First-principles data

KBaIr4Sb4 in Cmmm by r2SCAN+rVV10 -> enthalpy of formation -0.4 eV/atom
ZnIn$_2$Te$_4$ in #82 by r2SCAN -> enthalpy of formation -0.5 eV/atom
α-ZrNI in Pmmn by DD-r2SCANH with spin-orbit coupling -> DD-r2SCANH minimum direct gap minus fundamental gap 0.00 eV
Cs2MoO4 in Fddd by r2SCAN -> enthalpy of formation -2.3 eV/atom [lab value: Cs2MoO4 (Pnma): formation enthalpy -1514.6 kJ/mol]
SnWO$_4$ in #13 by r2SCAN with independent particles and HSE06's gap, at 589 nm -> Δn at 589 nm (for hν < direct E$_g$) 0.271, refractive index at 589 nm (for photon energies below the direct gap) 2.32
NaRhO$_2$ in #166, temperature: 300 by Boltzmann equation in PET-MAD, on a structure that the potential relaxed and DFT didn't -> relative coherence contribution to the lattice thermal conductivity at room temperature (BTE, machine-learned potential) 1 %, 4-phonon scattering normalised by total scattering for heat-transporting modes at room temperature (phonon Boltzmann equation, MLFF) 11 %, Λ at κ$_{cum}$/κ$_L$ = 0.5 (MLP-based phonon BTE, 300 K) 66.9 nm
Sc$_2$WO$_6$ in #60 by DD-r2SCANH with spin-orbit coupling -> calculated bandgap energy 4.9 eV
monoclinic AgO by HSE06 -> electronic band gap at the HSE06 level 0.87 eV [lab value: band gap 1.1 eV (upper end of a quoted experimental range)]